compound & space group & case & functional & result & observed \\
\hline
monoclinic InB$_{3}$N$_{4}$ & #12 & - & r2SCAN+D3(BJ) & calculated density 4.038 g/cm^3; average nearest-neighbour interatomic distance 1.555 Å; a-axis length 29.03 Å; lattice parameter b 2.624 Å; length of lattice vector c 4.408 Å; conventional unit cell angle β 95.16 ° & - \\
LN-type SnZnO$_{3}$ & - & - & DFT-PBEsol & calculated density 6.811 g/cm^3; average nearest-neighbour interatomic distance 2.009 Å; a-axis length 5.287 Å; length of lattice vector c 14.03 Å; shortest interatomic distance involving Sn 2.052 Å & a = 5.262, c = 14.003 Å (powder) \\
ScAlGa2N4 & Pm & - & DFT-PBEsol & calculated density 4.696 g/cm^3; average nearest-neighbour interatomic distance 1.929 Å; a-axis length 5.173 Å; lattice parameter b 3.240 Å; length of lattice vector c 5.642 Å; conventional unit cell angle β 90.11 ° & - \\
rhombohedral Ag$_{2}$HCl & #166 & - & DFT-PBEsol & calculated density 7.191 g/cm^3; average nearest-neighbour interatomic distance 2.330 Å; a-axis length 3.360 Å; length of lattice vector c 17.87 Å; average Ag-site bond length (6 nearest neighbors) 2.476 Å & - \\
trigonal InBP$_{2}$ & #164 & - & r2SCAN+rVV10 & calculated density 4.605 g/cm^3; average nearest-neighbour interatomic distance 2.360 Å; a-axis length 3.162 Å; length of lattice vector c 15.62 Å; average In-site bond length (6 nearest neighbors) 3.057 Å & - \\
cubic SnTe & - & - & DFT-PBEsol & calculated density 6.612 g/cm^3; average nearest-neighbour interatomic distance 3.139 Å; a-axis length 6.278 Å; average Sn-site bond length (6 nearest neighbors) 3.139 Å & density 6.5 g/cm³ (cubic, 298 K), a = 6.29 Å (β, cubic) \\
trigonal Pt$_{2}$Pd & #164 & - & DFT-PBE & calculated density 17.75 g/cm^3; average nearest-neighbour interatomic distance 2.792 Å; a-axis length 2.792 Å; length of lattice vector c 6.882 Å; average Pt-site bond length (12 nearest neighbors) 2.801 Å & - \\
Sc3La & Fm-3m & - & DFT-PBE & calculated density 4.121 g/cm^3; average nearest-neighbour interatomic distance 3.297 Å; a-axis length 7.613 Å; average Sc-site bond length (8 nearest neighbors) 3.297 Å & - \\
tetragonal Si & #139 & - & DFT-PBEsol & calculated density 3.280 g/cm^3; average nearest-neighbour interatomic distance 2.611 Å; a-axis length 3.300 Å; length of lattice vector c 2.611 Å; shortest interatomic distance involving Si 2.611 Å & Si (cubic, Fd-3m): density 2.33 g/cm³ (298 K) \\
orthorhombic Zr$_{2}$HfSiO$_{8}$ & #47 & - & DFT-PBEsol & calculated density 6.207 g/cm^3; average nearest-neighbour interatomic distance 1.969 Å; a-axis length 3.114 Å; lattice parameter b 6.606 Å; length of lattice vector c 6.724 Å; average Si-site bond length (8 nearest neighbors) 2.222 Å & - \\
spinel CdCr2S4 & Fd-3m & - & DFT-PBE & calculated density 4.183 g/cm^3; average nearest-neighbour interatomic distance 2.437 Å; a-axis length 10.31 Å; average Cd-site bond length (4 nearest neighbors) 2.516 Å & density 4.259 g/cm³ (spinel, theoretical density of fully dense material), a = 10.21 Å (spinel) \\
monoclinic Ni$_{3}$PdSi$_{4}$ & #6 & - & DFT (r2SCAN) & calculated density 6.478 g/cm^3; average nearest-neighbour interatomic distance 2.300 Å; a-axis length 5.259 Å; lattice parameter b 3.351 Å; length of lattice vector c 5.743 Å; conventional unit cell angle β 90.26 ° & - \\
orthorhombic CrW$_{3}$O$_{12}$ & #25 & - & DFT-PBE & calculated density 5.902 g/cm^3; average nearest-neighbour interatomic distance 1.788 Å; a-axis length 5.254 Å; lattice parameter b 10.53 Å; length of lattice vector c 4.048 Å; average Cr-site bond length (5 nearest neighbors) 1.763 Å & - \\
FeSi-type PtAl & - & - & DFT-PBEsol & calculated density 12.78 g/cm^3; average nearest-neighbour interatomic distance 2.597 Å; a-axis length 4.868 Å; average Al-site bond length (7 nearest neighbors) 2.605 Å & density 12.8 g/cm³ (X-ray), a = 4.866 Å (FeSi type) \\
orthorhombic PbMnBaSb & #44 & - & DFT-PBE & calculated density 6.800 g/cm^3; average nearest-neighbour interatomic distance 3.076 Å; a-axis length 4.407 Å; lattice parameter b 4.568 Å; length of lattice vector c 25.29 Å; mean distance between the Sb site and its first-shell neighbors 3.252 Å & - \\
orthorhombic Sn$_{2}$LaLiO$_{6}$ & #25 & - & DFT (LDA) & calculated density 6.144 g/cm^3; average nearest-neighbour interatomic distance 2.074 Å; a-axis length 4.014 Å; lattice parameter b 8.091 Å; length of lattice vector c 3.988 Å; average Li-site bond length (2 nearest neighbors) 2.020 Å & - \\
B2 ZnAu & - & - & DFT-PBE & calculated density 13.46 g/cm^3; average nearest-neighbour interatomic distance 2.760 Å; a-axis length 3.187 Å; average Au-site bond length (8 nearest neighbors) 2.760 Å & a = 3.146 Å (B2 (CsCl type)) \\
cubic perovskite CsCdF3 & Pm-3m & +1% biaxial strain in the (001) plane & DFT-PBEsol & calculated density 5.595 g/cm^3; average nearest-neighbour interatomic distance 2.417 Å; distance from cesium to the closest atom in its first coordination shell 3.157 Å; maximum distance from Cs to its first-shell neighbors 3.183 Å; (001) out-of-plane strain -0.684 % & unstrained CsCdF3 (perovskite (cubic), Pm-3m): density 5.639 g/cm³ (298 K, X-ray) \\
B1 GeC & - & - & DFT-PBE & calculated density 6.652 g/cm^3; average nearest-neighbour interatomic distance 2.194 Å; a-axis length 4.388 Å; shortest interatomic distance involving Ge 2.194 Å & - \\
trigonal GeGa$_{4}$Te$_{7}$ & #164 & - & rev-vdW-DF2 & calculated density 6.439 g/cm^3; average nearest-neighbour interatomic distance 2.831 Å; a-axis length 4.127 Å; length of lattice vector c 21.76 Å; average Ga-site bond length (6 nearest neighbors) 2.891 Å & - \\
monoclinic AlGa$_{3}$N$_{4}$ & #6 & - & DFT (r2SCAN) & calculated density 5.449 g/cm^3; average nearest-neighbour interatomic distance 1.916 Å; a-axis length 5.139 Å; lattice parameter b 3.163 Å; length of lattice vector c 5.477 Å; conventional unit cell angle β 90.04 ° & - \\
orthorhombic AuCuTe & #63 & - & DFT-PBEsol & calculated density 9.904 g/cm^3; average nearest-neighbour interatomic distance 2.563 Å; a-axis length 4.350 Å; lattice parameter b 8.853 Å; length of lattice vector c 6.758 Å; average Cu-site bond length (6 nearest neighbors) 2.664 Å & - \\
CoGe & P-3m1 & - & DFT-PBEsol & calculated density 7.935 g/cm^3; average nearest-neighbour interatomic distance 2.498 Å; a-axis length 2.720 Å; length of lattice vector c 12.89 Å; average Ge-site bond length (12 nearest neighbors) 2.804 Å & CoGe (Ni3Sn4 type, C2/m): density 8.24 g/cm³ (pycnometric) \\
spinel Si$_{3}$N$_{4}$ & - & under biaxial strain of +1.5% in the (001) plane & DFT (r2SCAN) & calculated density 3.958 g/cm^3; average nearest-neighbour interatomic distance 1.809 Å; distance from silicon to the closest atom in its first coordination shell 1.786 Å; maximum distance from Si to its first-shell neighbors 1.900 Å; (001) out-of-plane strain -1.052 % & unstrained Si3N4 (γ, Fd-3m): density 3.93 g/cm³ (structural data) \\